DFT results

Within PBE+D3(BJ), a (010) slab of monoclinic InAlGa2P4 (Cm, no. 8) (thickness t = 4.0 Å) (remark: doubtful: it includes the strain energy of another functional's geometry) is found to have a surface energy of 0.8 J/m2.

Within PET-OMat-S (machine-learned potential), a (111) slab of cubic iron (Fm-3m, no. 225) (thickness t = 15.7 Å) is found to have a surface energy of 2.5 J/m2. As measured, Fe (phase not stated) has a mean surface energy of 1.95 J/m² (solid-vapor surface).

Within PBEsol, pyrite-type silicon diphosphide is found to have a lattice constant a of 5.691 Å, a density of 3.245 g/cm³, a mean distance to the nearest neighbour of 2.237 Å and a shortest distance between two atoms of 2.160 Å. Experiment gives it a = 5.707 Å (298 K, diffraction).

Within LDA, the (110) surface of Re2AlB2 (Cmmm) (5.8 Å film) is found to have a surface energy of 3.2 J/m2.

Within PBE, tetragonal ordered Hf0.5Zr0.5O2 (I41/a, no. 88) is found to have a volume of 11 Å³/atom.

A neutral O vacancy (5-fold site) in Ba2BiTaO6 (I4/m) (30-atom cell, from the pure elements) was studied in SevenNet-0 (machine-learned potential), where its formation energy equals 5.0 eV.

Within r2SCAN+D3(BJ), a 2D slab of trigonal ordered In0.5Ga0.5S (P-3m1, no. 164) (2L) is found to have an ionization potential of 6.2 eV.

A (11-20) surface slab of SrAlGe (thickness: approx. 11 Å, indexing: ordered cell, substitution: Zn for outermost Al) was studied in r2SCAN, where its work function equals 3.2 eV.

Within r2SCAN, a 2D slab of ordered W0.5Mo0.5Se2 is found to have an ionization potential of 5.4 eV.

A neutral Ga-on-As antisite in CuAu-ordered GaAlAs2 (P-4m2) (32-atom cell) was studied in PBE+D3(BJ) (remark: doubtful: the moment doesn't fit the electron count, so bands are partly filled on this k-mesh), where its net spin moment of the cell equals 0.877 μB and its largest spin moment on one atom equals 0.287 μB.

In replacing Mg in hexagonal MgY2C2 (P-6m2, no. 187) (1 of 7 replaced) was studied in r2SCAN (remark: doubtful: the average over energy may be far from the value at the Fermi level itself, and can even change the other way), where its density of states within about 0.4 eV of the Fermi level equals 0.168 states/eV per atom.

Within PBE0@PBE, the (111) surface of vacancy-ordered double perovskite Rb2SnBr6 (Fm-3m) (12.3 Å film) is found to have an electron affinity of 4.3 eV.

A neutral O vacancy (next to 2 Ru and 1 Ti) in rhombohedral TiRu3O8 (R-3, no. 148) (24-atom supercell) was studied in LDA, where its density of states within about 0.4 eV of the Fermi level equals 0.680 states/eV per atom.

Within PBEsol, a neutral Cd antisite on the Zn site (site 1 of 3) in trigonal ordered Cd0.25Zn0.75S (P3m1, no. 156) (32-atom cell, μi = μi(pure element)) is found to have a formation energy of 0.5 eV.

A (0001) slab of rhombohedral InCu3O2 (R-3m, no. 166) (thickness t = 13.1 Å) was studied in PBE+U+D3(BJ) (remark: doubtful: it includes the strain energy of another functional's geometry), where its surface energy equals 0.4 J/m2.

Within GLLB-SC, orthorhombic B3Sb2As (Imm2, no. 44) is found to have a calculated band gap of 1.1 eV.